Calculated properties

hcp Ru(0001) surface in P6$_{3}$/mmc, 8.6 Å film / LDA / calculated band gap 0.0 eV [measured: bulk Ru (hexagonal, P63/mmc): band gap 0 eV (a metal, no gap)]
tetragonal SnSrO$_{3}$ / r2SCANh / calculated band gap 2.9 eV [measured: SnSrO3 (Pnma): optical gap 3.88 eV (298 K, direct allowed, undoped sample, UV-visible absorption)]
WTiGe$_{2}$Si$_{2}$ in F222 / LDA / calculated band gap 0.0 eV
rock-salt SnTe in Fm-3m, (110) surface, 6.8 Å film / LDA / calculated band gap 0.0 eV [measured: bulk SnTe (NaCl type, Fm-3m): band gap 0.18 eV (300 K)]
Sr$_{2}$BaO$_{3}$ in P$\bar{3}$m1 / HSE06@PBE / calculated band gap 4.3 eV
LuIn3Al4O12 in R3 / r2SCAN / calculated band gap 3.4 eV
GaInNAs in R3m / PBEsol / calculated band gap 0.0 eV
alpha-ZnCl$_{2}$ / PBEsol / calculated band gap 4.0 eV
MgAg3 in I4/mmm, (100) surface, 10.2 Å film / PW91 / calculated band gap 0.0 eV
Al$_{2}$ScLuO$_{6}$ in P$\bar{3}$m1 / HSE06 / calculated band gap 5.5 eV
NbTaC$_{2}$(11$\bar{2}$0) surface in R$\bar{3}$m, 6.3 Å film / r2SCAN+SOC / calculated band gap 0.0 eV
TiS in P-6m2, (11-20) surface, 9.7 Å film / PBEsol / calculated band gap 0.0 eV
CdZnSe$_{2}$(11$\bar{2}$0) surface in R3m, 8.3 Å film / HSE06@PBE / calculated band gap 2.5 eV [measured: bulk CdZnSe2 (alloy, F-43m): band gap 2.1 eV (experimental value quoted from Adachi's 2009 compilation)]
GaScO3 in R-3 / PBE / calculated band gap 4.1 eV
CsF4Sc(100) surface in I-4m2, t_film = 16.2 Å / GLLB-SC / calculated band gap 10.1 eV
PbI$_{2}$ in P4$_{2}$/mnm / LDA / calculated band gap 1.8 eV [measured: PbI2 (P-3m1): band gap 2.6 eV (300 K)]